Eu₂ZnGa₆Pb₄ (I4/mmm) | PBE+U | volume 26 Å³/atom
TlBr (F-43m), on the lattice of TlCl | GW (G0W0 from PBE) | calculated band gap 4.3 eV; vs experimental value: unstrained TlBr (Pm-3m): band gap 2.68 eV
MnNiTe2 (R-3m) | PBEsol | volume 20 Å³/atom
wurtzite HgS, on the lattice of CdS | Stillinger-Weber (force field) | lowest optical phonon at the zone centre (negative if imaginary) 54.79 cm⁻¹
ZrSe₂, atomically thin sheet | MACE-MPA-0 (machine-learned potential) | mean in-plane Young's modulus of the sheet 60.14 N/m
cubic GaAs, on the lattice of AlAs | GW (G0W0 from PBE) | calculated smallest direct gap 0.660 eV; vs experimental value: unstrained GaAs (F-43m): band gap 1.42 eV (300 K, bulk)
cubic Li₃Bi | PW91 | Poisson's ratio (Hill average) 0.182
ScCu₂InO₄ (C2/m), -4.5% biaxial strain in the (010) plane, other dimensions held | SevenNet-l3i5 (machine-learned potential) | energy relative to the unstrained cell 68.47 meV/atom | mean in-plane stress, positive in tension -19.71 GPa